trigonal Te (space group P3221) (+0.8% uniaxial strain along [11-20]) was studied in DFT-LDA, where its calculated energy band gap equals 0.0 eV. When unstrained Te (P3121) is measured, the band gap is 0.32 eV (298 K). Na5H7Se4O18 (space group P-1, #2) (+2.4% biaxial strain in the (010) plane, other dimensions held) was studied in DFT (PBEsol), where its calculated energy band gap equals 3.3 eV. Within DFT (PBEsol), SnGeSc2Sb2S8 (space group C222, #21) is found to have a calculated energy band gap of 0.2 eV. TiO2-II (space group Pbcn, #60) was studied in DFT (PBEsol), where its calculated energy band gap equals 2.7 eV. As measured, TiO2 (Pbcn) has a band gap of 3.18 eV (powder, nanostructure, valence-loss EELS and UV-VIS diffuse reflectance). YAlN2 (space group P4/mmm, #123) was studied in DFT-LDA, where its calculated energy band gap equals 0.6 eV. Y2Ge2O5 (space group P-3m1, #164) was studied in PBEsol0, where its calculated energy band gap equals 2.1 eV. Within r2SCAN meta-GGA, NbNi9Al2 (space group P4/mmm) is found to have a calculated energy band gap of 0.0 eV. Within HSE06@PBE, As2Se3 (space group C2/m, #12) (-2% uniaxial strain along [001]) (remark: doubtful: the k-points may have missed a band edge, or a crossing of bands) is found to have a calculated energy band gap of 0.9 eV. When unstrained As2Se3 (amorphous) is measured, the optical gap is 1.76 eV (300 K, liquid quenched). NaFeS2 (space group P41212, #92) was studied in HSEsol, where its calculated energy band gap equals 2.1 eV. TiWC (space group P3m1, #156) (-2% biaxial strain in the (10-10) plane) was studied in TPSS, where its calculated energy band gap equals 0.0 eV. Within HSE06 hybrid DFT, WMoSeSTe2 (space group P3m1, #156) (-0.8% uniaxial strain along [11-20]) is found to have a calculated energy band gap of 1.0 eV. Within DFT-LDA, ScCu2InO4 (space group C2/m, #12) is found to have a calculated energy band gap of 1.1 eV. Zr3S2Se4 (space group C2/m, #12) was studied in PBE+D3(BJ), where its calculated energy band gap equals 0.2 eV. paraelectric LiNbO3 (space group R-3c, #167) (+1.5% biaxial strain in the (11-20) plane) was studied in GLLB-SC, where its calculated energy band gap equals 4.7 eV. When unstrained LiNbO3 (trigonal, R3c) is measured, the band gap is 4.0 eV. Within HSE06@PBE, Hf2N2O (space group P2, #3) is found to have a calculated energy band gap of 3.3 eV. ZrSiO4 (space group Cmc21, #36) was studied in HSE06@PBE, where its calculated energy band gap equals 6.5 eV. In experiments on ZrSiO4 (I41/amd), the band gap is 7.1 eV (estimate from synchrotron-excited luminescence spectra). stishovite (SiO2) was studied in GW (G0W0@PBE), where its calculated energy band gap equals 7.5 eV. When SiO2 (P42/mnm) is measured, the optical gap is 8.75 eV (single crystal, 290 K, optical absorption threshold). Sr2ZnN2 (space group I4/mmm, #139) (+2% biaxial strain in the (100) plane) was studied in HSE06@PBE, where its calculated energy band gap equals 1.6 eV. Within r2SCAN meta-GGA, CsSnCl3 (space group Pm-3m, #221) (on the lattice of CsSnBr3) is found to have a calculated energy band gap of 1.6 eV. As measured, unstrained CsSnCl3 (cubic perovskite, Pm-3m) has a band gap of 2.83 eV (powder, 300 K, UV-visible diffuse reflectance). Within r2SCAN+rVV10, CoNi7Si4 (space group P-3m1) is found to have a calculated energy band gap of 0.0 eV. MgCd4O5 (space group R-3m) was studied in r2SCAN meta-GGA, where its calculated energy band gap equals 0.6 eV. Within GLLB-SC, Zn3S2Se (space group I-4m2, #119) (-1.5% biaxial strain in the (001) plane, other dimensions held) is found to have a calculated energy band gap of 3.2 eV. In3Ga2AlP6 (space group Cm, #8) (+1% uniaxial strain along [100]) was studied in PBEsol+D3(BJ), where its calculated energy band gap equals 0.9 eV. Cs4BiVCl12 (space group P-3m1, #164) was studied in DFT (PBE), where its calculated energy band gap equals 0.0 eV. ZrMnSi (space group Pnma, #62) (no spin) was studied in DFT (PBEsol), where its calculated energy band gap equals 0.0 eV. ZrGeO4 (space group Cmmm, #65) (on the lattice of ZrSiO4) was studied in HSE06@PBE, where its calculated energy band gap equals 3.5 eV. Within HSE06 hybrid DFT, TiSiO4 (space group Cmmm) is found to have a calculated energy band gap of 2.5 eV. Within DFT (PBEsol), YGaAl2N4 (space group C2/m, #12) (+1% uniaxial strain along [100]) is found to have a calculated energy band gap of 1.7 eV. AgScSe2 (space group I41/amd) (+2% uniaxial strain along [110], other dimensions held) was studied in DFT (PBE), where its calculated energy band gap equals 0.3 eV. HfTiO4 (space group R-3m, #166) was studied in r2SCAN meta-GGA, where its calculated energy band gap equals 1.9 eV. Measurements on HfTiO4 (orthorhombic, Pbcn) find an optical gap of 3.42 eV (film, as deposited, indirect allowed transition, XPS Hf:Ti 0.48:0.52, optical absorption). zinc-blende GaP (space group F-43m, #216) was studied in HSE06 hybrid DFT, where its calculated energy band gap equals 2.2 eV. In the lab, GaP (F-43m) shows a band gap of 2.2 eV (p-type). Within HSE06 hybrid DFT, a nanosheet of Ge3S2Te3Se is found to have a calculated energy band gap of 0.0 eV.